DFT results

formula; symmetry; case; method; result; observed
CuV2O6 (copper metavanadate); Pbam, No. 55; (110)-oriented surface; r²SCAN+U+rVV10; IP 8.44 eV; -
Ba3NiZn2; Cmcm, No. 63; -; r2SCAN; "shear modulus 5 GPa; E-modulus 14 GPa"; -
CsNb3O6(0001); P63/mcm, No. 193; -; r2SCAN; specific surface energy 0.34 J/m^2; -
ZrCu2Si2(114); I4/mmm, No. 139; -; r2SCAN; specific surface energy 1.51 J/m^2; -
Nb2Fe3Co9P7; P-6; -; r2SCAN; calculated band gap 0.00 eV; -
h-yttrium indium oxide; -; -; r2SCAN; average volume per atom 14.0 Å^3/atom; volume = 13.86 Å³/atom (diffraction)
Na7CuMo4O16; P2/m, No. 10; -; r2SCAN; "shear modulus 15 GPa; E-modulus 42 GPa"; -
Sr2SnSe3; P-3m1; (01-11) surface; r2SCAN; specific surface energy 0.36 J/m^2; -